Simulation summary

Formula, Space group, Case, Functional, Remark, Result, observed
Y4Te3, R-3m, -, DFT (PBEsol), -, lowest zone-centre optic mode frequency (negative when imaginary) 56.98 1/cm, -
Sr3Ba3P3ICl2, Cm, under biaxial strain of -3.6% in the (001) plane, HSE06 hybrid DFT, -, lowest zone-centre optic mode frequency (negative when imaginary) 57.89 1/cm, -
AlGa2CuLa, Imm2, at the lattice parameters of LaPtGa2Al, HSE06 hybrid DFT, -, calculated energy band gap 0.0 eV, -
Mn2VTa3Ti4, Amm2, -, HSE12s, doubtful: it relaxed to a cell whose proportions differ from the given one's by over 8%, average DOS within approximately ±0.4 eV of the Fermi level 0.706 states/eV per atom; mixing enthalpy with respect to I4/mmm Ti2V2Mn and I4/mmm Ti2Ta2Mn 47.32 meV atom⁻¹, -
2H-VS2, -, -, DFT-LDA, doubtful, lowest zone-centre optic mode frequency (negative when imaginary) 26.37 1/cm, -
Al2CuPt2Ru, P-4m2, -, PET-MAD-S 1.6 (machine-learned potential), without LO-TO splitting, highest-frequency Γ mode without LO–TO splitting 333 1/cm, -
Al2InN3, Imm2, under biaxial strain of +1% in the (010) plane, HSE06 hybrid DFT, -, calculated E_g^dir 2.978 eV, -
β-LuBO3, -, -, DFT (PBEsol), -, shear modulus (VRH average) 66.04 GPa; Young's modulus (Voigt–Reuss–Hill average) 173.5 GPa; second-order elastic constant C11 294.0 GPa; second-order elastic constant C12 126.5 GPa; second-order elastic constant C13 111.2 GPa; second-order elastic constant C33 171.8 GPa, -
ZnCd2MgO4, R3m, -, DFT-LDA, doubtful: the gap is so narrow that the bands may be crossed or inverted, calculated E_g^dir 0.061 eV, -
Co2CsP2, I4/mmm, -, DFT (PBEsol), -, lowest zone-centre optic mode frequency (negative when imaginary) 75.58 1/cm, -
NbNi3, Pmmn, +2% uniaxial strain along [010], HSE06 hybrid DFT, -, calculated energy band gap 0.0 eV, -
Y3NbO7, Cmcm, -, r2SCAN meta-GGA, -, "lowest zone-centre optic mode frequency (negative when imaginary) -94.87 1/cm; mean clamped-ion dielectric constant 4.520; n_avg (long-wavelength limit, mean over directions) 2.126", -
BaLi2SiS4, I-42m, at the lattice parameters of Li2RaSiS4, HISS, -, calculated E_g^dir 4.172 eV, -
Be2CdZnS4, P3m1, -, r2SCAN+D3(BJ)-ATM, -, CBM effective mass 0.34 m0, -
Nb2InLuO8, Cm, -, HSE06 hybrid DFT, -, calculated E_g^dir 5.535 eV, -
Zn4CdS3Te2, R3m, under biaxial strain of -1.5% in the (11-20) plane, HSE06 hybrid DFT, -, calculated E_g^dir 1.276 eV; elastic strain energy 3.594 meV atom⁻¹; mean in-plane stress (negative in compression) -1.561 GPa, -
HgCd5Te6, P3m1, -, r2SCAN meta-GGA, -, lattice parameter along the a axis 4.634 Å; cell length c 22.80 Å; volumetric mass density 5.987 g/cm3; avg. NN distance r_NN 2.840 Å, -
Ge2PtS6, C2/m, -, rVV10, -, lowest zone-centre optic mode frequency (negative when imaginary) 86.08 1/cm, -
Ga3AgSc2, Pmm2, -, BLYP, -, cell volume per atom 19 A^3/atom, -
Cd2MgS2Te, Imm2, -, DFT (PBEsol), doubtful, static dielectric constant κ 9, -
Li5Pt, P4/mmm, -, DFT (PBEsol), -, bulk modulus B 24 GPa, -
NaAlP2SeS5, P1, -, rVV10, -, E_f -0.7 eV atom⁻¹, -
InLa3Mg2, P4/mmm, -, DFT (PBEsol), -, "second-order elastic constant C44 35.53 GPa; free-carrier plasma energy averaged over all directions 3.271 eV; in-plane Drude plasma frequency 3.227 eV; ħω_p,c 3.357 eV; mean ρ_0 × λ over crystal directions 15.60 10⁻¹⁶ Ω m²; ab-plane ρ × λ 15.05 10⁻¹⁶ Ω m²", -
Zn3GaCu2, P-4m2, at the lattice parameters of Cu2GaAl3, DFT (PBEsol), -, ρλ along the c-axis 7.905 10⁻¹⁶ Ω m², -
TiTa4N5, P-6m2, -, DFT (PBEsol), -, lowest zone-centre optic mode frequency (negative when imaginary) 81.12 1/cm; phonon contribution to the basal-plane electrical resistivity at 300 K 21.06 μΩ·cm; 300 K lattice-scattering resistivity along c 121.9 μΩ·cm; electron-phonon coupling parameter 0.263; mean free path l_e of conduction electrons at 300 K 14.56 nm, -
Pd8V3Nb, C2/m, -, DFT (PBEsol), -, "lattice parameter along the a axis 9.011 Å; lattice parameter b 8.214 Å; cell length c 4.687 Å; volumetric mass density 10.68 g/cm3; avg. NN distance r_NN 2.668 Å; ∠(a, c) of the conventional cell 100.4 deg", -
SnPb4S5, I4/mmm, -, r2SCAN meta-GGA, -, calculated E_g^dir 0.278 eV, -
ZnBaO2, Cmcm, -, r2SCAN meta-GGA, -, lattice parameter along the a axis 3.478 Å; lattice parameter b 11.99 Å; cell length c 5.945 Å; volumetric mass density 6.291 g/cm3; avg. NN distance r_NN 2.172 Å; shortest Zn–neighbor distance in the first coordination shell 1.966 Å, -
ScSnIO6, P312, -, WC, doubtful: it relaxed to a cell whose proportions differ from the given one's by over 8%, calculated E_g^dir 1.547 eV, -
AlTa5, Cmmm, -, HISS, -, cell volume per atom 18 A^3/atom, -
Cl, Cmce, -, rVV10, -, cell volume per atom 25 A^3/atom, "volume = 28.86 Å³/atom (113 K, diffraction)"
TiSeTe, P6_3mc, -, r2SCAN+D3(BJ), -, volumetric mass density 5.604 g/cm3; avg. NN distance r_NN 2.614 Å; lattice parameter along the a axis 3.646 Å; cell length c 13.10 Å; average Ti-site bond length (6 nearest neighbors) 2.656 Å, "TiSeTe (CdI2 type, P-3m1): density = 5.79 g/cm³ (X-ray diffraction)"